DFT results

| Crystal | Symmetry | System | Functional | Remark | Result | measured |
|---|---|---|---|---|---|---|
| Mg₄IrAgSn₂ | P6̄m2 | - | HISS | - | DOS near EF (about ±0.2 eV) 0.181 states/eV per atom | - |
| BaCaIrAgN | Imma | +1% biaxial strain in the (001) plane | r2SCAN | - | softest optical mode frequency at q = 0 (negative if unstable) 17.55 1/cm | - |
| MgMo₂Se₄ | Fd3̄m | - | PBEsol | not the ground state | softest optical mode frequency at q = 0 (negative if unstable) 55.67 1/cm | - |
| SrPdSi | P6₃/mmc | - | PET-MAD-S 1.6 (machine-learned potential) | - | GH 28.49 GPa; VRH-averaged elastic modulus E 76.09 GPa; elastic stiffness constant C11 136.5 GPa; elastic stiffness constant C12 89.43 GPa; elastic stiffness constant C13 41.93 GPa; elastic stiffness constant C33 100.4 GPa | - |
| Mg₂CdHgTe₄ | P3m1 | - | LDA | - | average volume per atom 32.6 Å^3/atom | - |
| CaSiGeO₅ | C2/c | - | HISS | doubtful: it includes the strain energy of another functional's geometry | mixing enthalpy with respect to C2/c CaGe₂O₅ and C2/c CaSi₂O₅ -40.35 meV/atom | - |
| wurtzite CdTe | P63mc | at 2 GPa | HSE06 | - | softest optical mode frequency at q = 0 (negative if unstable) 26.93 1/cm | - |
| YFe₂Ga₂C | P4/mmm | +3% biaxial strain in the (001) plane | PET-OMat-S (machine-learned potential) | - | total energy per atom referenced to zero strain 21.29 meV/atom; mean biaxial stress (tension positive) 7.493 GPa | - |
| KLuO₂ | P6₃/mmc | - | HSE06 | - | E_f -2.83 eV per atom | - |
| Sn₂GeSi₅ | R3m | - | r2SCAN | - | average volume per atom 23.8 Å^3/atom | - |
| MgZnTe₂ | Pmc2₁ | -1.2% biaxial strain in the (100) plane | CHGNet 0.3.0 (machine-learned potential) | - | total energy per atom referenced to zero strain 1.202 meV/atom; mean biaxial stress (tension positive) -0.485 GPa | - |
| YScAu₂Ge₂ | P3m1 | -0.8% biaxial strain in the (0001) plane | r2SCAN | without LO-TO splitting | highest optical phonon frequency at Γ 234 1/cm | - |
| Nb₂TaMo₄ | R3m | - | r2SCAN | - | DOS near EF (about ±0.2 eV) 0.492 states/eV per atom | - |
| SrGaN | P4/nmm | -3% uniaxial strain along [100] | r2SCAN | doubtful | softest optical mode frequency at q = 0 (negative if unstable) 57.32 1/cm | - |
| Y₂Cu₂Ga | Cmmm | - | r2SCAN | without LO-TO splitting | highest optical phonon frequency at Γ 206 1/cm | - |
| barium disilicide (BaSi₂) | P6₃mc | - | HSE06 | doubtful: it includes the strain energy of another functional's geometry | E_f -0.32 eV per atom | BaSi2 (Pnma): formation enthalpy = -140 kJ/mol, or -0.484 eV/atom (powder, Knudsen effusion vapour pressures) |
| TiV2WN4 | P3m1 | - | PBEsol | doubtful | intrinsic resistivity at 300 K 41.6 μΩ cm | - |
| CaLaRu2Sn2 | P4mm | - | LDA | - | average volume per atom 23.1 Å^3/atom | - |
| Zn₂CdHgS₃Se | Amm2 | +2.25% biaxial strain in the (100) plane, other dimensions held | PBEsol | - | softest optical mode frequency at q = 0 (negative if unstable) 32.11 1/cm | - |
| MgZrGa₆ | P4/mmm | - | MACE-MPA-0 (machine-learned potential) | - | E_f -0.25 eV per atom | - |
| Ba₃HfZr₂O₉ | P3̄m1 | +1.12% shear strain between [0001] and [11-20] | PBEsol | without LO-TO splitting | highest optical phonon frequency at Γ 787 1/cm | - |
| MoRuNi2 | I-4m2 | - | r²SCAN+rVV10 | - | E_f 0.00 eV per atom | - |
| RhIr₂Mg₃ | P4/mmm | - | TPSS | - | DOS near EF (about ±0.2 eV) 0.708 states/eV per atom | - |
| 1T-tin(IV) selenide | - | +2.25% uniaxial strain along [1-100], other dimensions held | r²SCAN+D3(BJ) | - | calculated lowest direct band-gap energy E_dir 1.320 eV | unstrained SnSe2 (CdI2 type (C6), P-3m1): smallest direct gap = 1.62 eV (direct transition, optical absorption) |
| Ba₂MgH₆ | Fm3̄m | - | DD-RSH-CAM | - | calculated Eg 4.12 eV | - |
| La₃Tl₃S₃TeSe₂ | Cm | - | r2SCAN | - | minimum first-shell distance around S 2.855 Å; distance from sulfur to the furthest atom in its first coordination sphere 2.898 Å | - |
| Ag₂AuZn₃ | R3̄m | - | HSE06 | - | DOS near EF (about ±0.2 eV) 0.267 states/eV per atom | - |
| LiNbO3-type zinc metastannate | R3c | +1% biaxial strain in the (11-20) plane | rigid-ion Morse (force field) | - | average volume per atom 11.2 Å^3/atom | - |
| Pb₂Zn₂STe₂Se | Pm | - | LDA | without LO-TO splitting | highest optical phonon frequency at Γ 290 1/cm | - |
| CsNaCaH₄ | I4mm | - | PET-OMAD-S+D3(BJ) (machine-learned potential) | - | E_f -0.32 eV per atom | - |
| Ga₃BP₄ | P4̄m2 | - | MACE-MPA-0+D3(BJ) (machine-learned potential) | - | GH 44.21 GPa; VRH-averaged elastic modulus E 114.8 GPa; elastic stiffness constant C11 153.6 GPa; elastic stiffness constant C12 41.04 GPa; elastic stiffness constant C13 79.46 GPa; elastic stiffness constant C33 153.2 GPa | - |
| SrAlInSnO₆ | R3 | -2% biaxial strain in the (11-20) plane | PET-OMat-S (machine-learned potential) | - | total energy per atom referenced to zero strain 7.312 meV/atom; mean biaxial stress (tension positive) -4.009 GPa | - |